Within r²SCAN+rVV10, Cs<sub>4</sub>Ge(P<sub>2</sub>Se<sub>6</sub>)<sub>2</sub> in Pca2<sub>1</sub> is found to have a lattice parameter a of 14.257 angstrom, a cell length b of 7.589 angstrom and a lattice parameter c of 24.610 angstrom. Measurements on it find a = 14.327, b = 7.62, c = 24.63 Å (293 K, diffraction, on the paper's own axes). thulium(III) sulfide in Ia-3 was studied in revTPSS, where its lattice parameter a equals 12.499 angstrom. As measured, it has a = 12.449 Å (θ, Mn2O3 type). Within HSEsol, the bismuth manganese oxide BiMn<sub>2</sub>O<sub>5</sub> in Pbam is found to have a lattice parameter a of 7.486 angstrom, a cell length b of 8.465 angstrom and a lattice parameter c of 5.680 angstrom. Measurements on it find a = 7.54, b = 8.534, c = 5.766 Å (diffraction, on the paper's own axes). Within r2SCAN, vacancy-ordered double perovskite cesium tin(IV) iodide is found to have a lattice parameter a of 11.839 angstrom. Experiment gives it a = 11.628 Å (293 K, diffraction). Within HSEsol, δ-Er2S3 in P21/m is found to have a lattice parameter a of 9.996 angstrom, a cell length b of 3.938 angstrom, a lattice parameter c of 17.276 angstrom and a ∠(a, c) of 98.70 deg. Within revPBE+D3, lutetium nickel borocarbide in I4/mmm is found to have a lattice parameter a of 3.428 angstrom and a lattice parameter c of 10.451 angstrom. When LuNi2B2C (I4/mmm) is measured, a = 3.462 Å (298 K). Within vdW-DF-cx, fluorite-type AuGa<sub>2</sub> is found to have a lattice parameter a of 6.116 angstrom. Experiment gives it a = 6.075 Å (fluorite type). Within RPBE, rocksalt europium monoxide is found to have a lattice parameter a of 5.134 angstrom. When it is measured, a = 5.16 Å (B1 (NaCl)). Within AM05, BiCdO<sub>2</sub>Cl in P2<sub>1</sub>/m is found to have a lattice parameter a of 6.301 angstrom, a cell length b of 4.208 angstrom, a lattice parameter c of 7.541 angstrom and a ∠(a, c) of 95.10 deg. Measurements on it find a = 7.588, b = 4.14, c = 6.059 Å (293 K, powder X-ray diffraction, on the paper's own axes). platinum manganese in P4/mmm was studied in BLYP, where its lattice parameter a equals 2.869 angstrom and its lattice parameter c equals 3.751 angstrom. In the lab, MnPt (P4/mmm) shows a = 2.827 Å (β1, primitive tetragonal, 50 at.% Pt, c/a = 1.298, X-ray diffraction). K3Ta2AsS11 in Cc was studied in PBE, where its lattice parameter a equals 14.610 angstrom, its cell length b equals 12.985 angstrom, its lattice parameter c equals 9.714 angstrom and its ∠(a, c) equals 98.85 deg. Within r²SCAN+D4, ammonium chloride phase III is found to have a lattice parameter a of 3.810 angstrom. Within B3LYP, spinel MnCr2S4 in Fd-3m is found to have a lattice parameter a of 10.268 angstrom. When it is measured, a = 10.07 Å (spinel). Within BLYP, jalpaite (Ag<sub>3</sub>CuS<sub>2</sub>) (remark: it relaxed far from the starting structure) is found to have a lattice parameter a of 10.054 angstrom and a lattice parameter c of 11.065 angstrom. Measurements on it find a = 8.648 Å (jalpaite, tetragonal I4_1/amd). merenskyite (palladium ditelluride) was studied in vdW-DF3-opt2, where its lattice parameter a equals 4.070 angstrom and its lattice parameter c equals 5.143 angstrom. In the lab, PdTe2 (P-3m1) shows a = 4.04, c = 5.11 Å (hexagonal). Within HSE06, ytterbium orthovanadate in I4<sub>1</sub>/amd is found to have a lattice parameter a of 7.053 angstrom and a lattice parameter c of 6.224 angstrom. Experiment gives it a = 7.043, c = 6.247 Å (powder). RbAg2SbS4 in P3221 was studied in rev-vdW-DF2, where its lattice parameter a equals 6.641 angstrom and its lattice parameter c equals 16.706 angstrom. When RbAg2SbS4 (P3221) is measured, a = 6.63, c = 16.7 Å (crystal structure determination). Ba4Ag3Ge20 in Pm-3n was studied in r²SCAN+D4, where its lattice parameter a equals 10.896 angstrom. Experimentally, it has a = 10.847 Å (clathrate type I, 298 K). Within r2SCAN, the Nb-Rh compound NbRh<sub>3</sub> in Pm-3m is found to have a lattice parameter a of 3.867 angstrom. In the lab, it shows a = 3.865 Å (L1_2). Within r²SCAN+D3, FeOCl in Pmmn is found to have a lattice parameter a of 3.318 angstrom, a cell length b of 3.726 angstrom and a lattice parameter c of 7.916 angstrom. In experiments on it, a = 3.79 Å (on the paper's own axes). A15 Mo3Al in Pm-3n was studied in r²SCAN+D3, where its lattice parameter a equals 4.923 angstrom. As measured, it has a = 4.95 Å (A15). the Ce-Rh compound CeRh<sub>3</sub> in Pm-3m was studied in BLYP, where its lattice parameter a equals 4.146 angstrom. In experiments on it, a = 4.023 Å (Cu3Au type). B2 PdIn was studied in r2SCAN, where its lattice parameter a equals 3.268 angstrom. As measured, it has a = 3.22 Å (CsCl type). the thallium silver telluride TlAgTe<sub>2</sub> in I-4m2 was studied in r²SCAN-L, where its lattice parameter a equals 3.627 angstrom and its lattice parameter c equals 18.706 angstrom. As measured, TlAgTe2 (I-4m2) has a = 3.92, c = 15.22 Å (diffraction). Within BLYP, γ-Ge3N4 in Fd-3m is found to have a lattice parameter a of 8.413 angstrom. When it is measured, a = 8.213 Å (γ, spinel). Within SCAN, rocksalt barium oxide is found to have a lattice parameter a of 5.537 angstrom. Experimentally, it has a = 5.53 Å (rock salt). Within r2SCAN, potassium ferrite in Pbca is found to have a lattice parameter a of 5.560 angstrom, a cell length b of 11.167 angstrom and a lattice parameter c of 15.913 angstrom. Measurements on it find a = 5.577, b = 11.227, c = 15.89 Å (diffraction, on the paper's own axes). NaCl-type ytterbium phosphide was studied in r2SCAN, where its lattice parameter a equals 5.607 angstrom. Measurements on YbP (Fm-3m) find a = 5.554 Å (NaCl type). the Gd-Ni compound GdNi in Cmcm was studied in r2SCAN, where its lattice parameter a equals 3.773 angstrom, its cell length b equals 10.360 angstrom and its lattice parameter c equals 4.166 angstrom. Experimentally, GdNi (Cmcm) has a = 3.778, b = 10.365, c = 4.221 Å (diffraction, on the paper's own axes). CsAg5Te3 in P42/mnm was studied in optB88-vdW, where its lattice parameter a equals 14.740 angstrom and its lattice parameter c equals 4.605 angstrom. In the lab, it shows a = 14.672, c = 4.601 Å (diffraction). Within PBEsol, pyrochlore silver antimonate is found to have a lattice parameter a of 10.288 angstrom. When it is measured, a = 10.25 Å. K2CrO4 in Pnma was studied in B3LYP, where its lattice parameter a equals 7.786 angstrom, its cell length b equals 6.119 angstrom and its lattice parameter c equals 10.480 angstrom. Measurements on K2CrO4 (Pnma) find a = 5.92 Å (oP28, on the paper's own axes).